Calculated properties

According to r2SCAN+rVV10, AlGa5Sb5As (P3m1) has a cell volume per atom of 27.5 Å^3/atom.
According to r2SCAN+rVV10, AlGaN2 (Pmc2_1) has a formation enthalpy of -1.19 eV atom⁻¹.
At the TASK level, ZrHgO3 (R-3c) shows a computed min. direct gap minus Eg (TASK mGGA) of 0.00 eV.
At the r2SCAN level, the (112) surface of PrNi2As2 (P4/nmm) (no spin) shows a surface energy γ of 1.02 J m-2.
According to HSE06, BiSbTe3 (P3m1) has a computed smallest direct gap of 0.79 eV.
At the r2SCAN level, NbSiP (P4/nmm) shows a surface energy weighted by Wulff facet area fractions of 1.63 J m-2, a relative area of the most exposed facet family in the Wulff construction of 38 %, a flatness of the Wulff polyhedron of 1.44, an elongation of the equilibrium crystal shape of 1, a sphericity (Wulff construction) of 0.91 and a formation energy of a 5-nanometer particle of -0.519 eV atom⁻¹.
At the r2SCAN level, Sn6InBiTe8 (Immm) shows a ρ of 6.59 g/cm^3, a cohesive energy Ec of 2.91 eV atom⁻¹ and a DOS at EF of 0.09 per eV per atom.
At the HSE06 level, GaInCs2O4 (I-4) shows a formation enthalpy of -1.65 eV atom⁻¹.
According to r2SCAN+rVV10, GaFe4S8 (F-43m) has a formation enthalpy of -0.49 eV atom⁻¹.
According to r2SCAN, the (001) facet of TiZr2Si4SbSe (Amm2) has a surface energy γ of 0.19 J m-2.
At the r2SCAN level, Ce3N4 (I-43d) shows a ρ of 7.77 g/cm^3, an energy above the convex hull of competing phases of 85 meV/atom and a cohesive energy Ec of 5.94 eV atom⁻¹.
According to PBEsol ΔSCF, scaled to measurement, La2SiO3S2 (I4/m) has an est. first 4f-to-5d transition energy of Ce(III) in absorption of 3.23 eV.
At the HSE06 level, Mo2PtO8 (C2/c) shows a formation enthalpy of -1.42 eV atom⁻¹.
At the r2SCAN+rVV10 level, Th3LaC4 (Pm-3m) shows a ρ of 9.59 g/cm^3, an energy above the convex hull of competing phases of 120 meV/atom, a cohesive energy Ec of 7.04 eV atom⁻¹ and a DOS at EF of 0.44 per eV per atom.
At the r2SCAN+rVV10 level, Rh4CsGe3 (P4/nmm) shows a cell volume per atom of 20.9 Å^3/atom.
At the r2SCAN+D4 level, AlTe2 (P6_3mc) shows a cell volume per atom of 28.9 Å^3/atom.